| Formula | Symmetry | Case | Functional | Result | experiment |
|---|---|---|---|---|---|
| Cu2SiS3 | Cmc21 | - | hybrid DFT (HSE06) | theoretical lowest direct band-gap energy E_dir 2.665 eV | Cu2SiS3 (Cc): band gap = 2.56 eV (powder) |
| CsNa2RhCl6 | R-3 | at 6 GPa | GLLB-SC | theoretical lowest direct band-gap energy E_dir 3.619 eV | - |
| Li4CuNCl2 | Immm | - | DFT (PBEsol) | theoretical lowest direct band-gap energy E_dir 1.097 eV | - |
| Al3PAsSb | #156 | - | HISS | theoretical lowest direct band-gap energy E_dir 1.608 eV; hole eff. mass (directional harmonic avg.) 0.305 mₑ | - |
| GaCd2AgS4 | #121 | - | DFT (PBEsol) | theoretical lowest direct band-gap energy E_dir 0.900 eV | GaCd2AgS4 (orthorhombic, Pmn21): optical gap = 2.15 eV (300 K) |
| AgLi3Cl4 | #160 | - | evGW@r2SCAN | theoretical lowest direct band-gap energy E_dir 5.990 eV | - |
| ordered K0.4Li0.6I | #12 | shear strain of +1.8% between the [001] and [010] directions | DD-RSH-CAM+SOC | theoretical lowest direct band-gap energy E_dir 5.818 eV | - |
| GaLaOSe2 | #39 | - | PBE0 | theoretical lowest direct band-gap energy E_dir 2.780 eV | - |
| Te2As2S | R-3m | - | GW (G₀W₀@HSE06) | theoretical lowest direct band-gap energy E_dir 0.907 eV | - |
| Cd5SSe2Te2 | R3m | on the lattice of Hg5SSe2Te2 | M05 | theoretical lowest direct band-gap energy E_dir 1.974 eV | - |
| B2NP | P-4m2 | +2% biaxial strain in the (001) plane | AK13 | theoretical lowest direct band-gap energy E_dir 1.362 eV | - |
| ordered W0.25Mo0.75SeTe | #156 | - | HISS | theoretical lowest direct band-gap energy E_dir 0.681 eV | - |
| YAl3C3 | P63/mmc | on the lattice of ScAl3C3 | hybrid DFT (HSE06) | theoretical lowest direct band-gap energy E_dir 1.572 eV | - |
| 2H-molybdenum(IV) telluride | - | - | DFT-LDA | theoretical lowest direct band-gap energy E_dir 0.993 eV | smallest direct gap = 1.06 eV (spectroscopic ellipsometry) |
| CdB2O4 | Cccm | -1.6% uniaxial strain along [100] | hybrid DFT (HSE06) | theoretical lowest direct band-gap energy E_dir 4.882 eV | - |
| ordered InSe2.5S0.5 | #1 | +2% strain along [001], no Poisson relaxation | r2SCAN+D3(BJ) | theoretical lowest direct band-gap energy E_dir 0.934 eV | - |
| Cd3In2GaP3Se3 | Cm | -0.8% biaxial strain in the (010) plane | DFT-LDA | theoretical lowest direct band-gap energy E_dir 0.354 eV | - |
| Cd2Zn2SeTe3 | Cm | on the lattice of Mg2Zn2SeTe3 | hybrid DFT (HSE06) | theoretical lowest direct band-gap energy E_dir 1.558 eV | - |
| BiSrKI6 | #149 | - | hybrid DFT (HSE06) | theoretical lowest direct band-gap energy E_dir 3.738 eV | - |
| Ag3SF | #146 | - | DFT (r2SCAN) | theoretical lowest direct band-gap energy E_dir 0.915 eV | - |
| HgSiSbH | #156 | - | hybrid DFT (HSE06) | theoretical lowest direct band-gap energy E_dir 2.418 eV | - |
| ScRbTe2 | #166 | uniaxial strain ∥ [1-100]: -0.5% | mBJ | theoretical lowest direct band-gap energy E_dir 1.779 eV | - |
| dimagnesium silicide | #225 | uniaxial strain ∥ [001]: -2.4% | r2SCANh | theoretical lowest direct band-gap energy E_dir 2.856 eV | unstrained Mg2Si (Fm-3m): smallest direct gap = 2.17 eV (roughly, at 77 K, by reflectivity) |
| PbPdF6 | #148 | +2% isotropic strain within the (0001) plane | GW (G₀W₀@HSE06) | theoretical lowest direct band-gap energy E_dir 5.645 eV | - |